Band gap: theory against experiment

### tetradymite-type Bi2Te2Se (R-3m)
| source | value | notes |
|---|---|---|
| LDA | 0.18 eV | calculated |
| PBE0 | 1.18 eV | calculated |
| r²SCAN | 0.52 eV | calculated |
| experiment | 0.3 eV | n-type |

### BaIn2Se4 (Fddd)
| source | value | notes |
|---|---|---|
| HSE06 | 2.67 eV | calculated |
| r²SCAN+rVV10 | 2.22 eV | calculated |
| HSEsol | 2.63 eV | calculated |
| experiment | 2.62 eV | single crystal, 11 K, optical energy gap |

### hexagonal HfB2
| source | value | notes |
|---|---|---|
| PBE | 0.00 eV | calculated |
| r²SCAN | 0.00 eV | calculated |
| LDA | 0.00 eV | calculated |
| experiment | 0 eV | a metal, no gap |

### LaCo9Si4 (I4/mcm)
| source | value | notes |
|---|---|---|
| PBEsol | 0.00 eV | calculated |
| r²SCAN | 0.00 eV | calculated |
| experiment | 0 eV | a metal, no gap |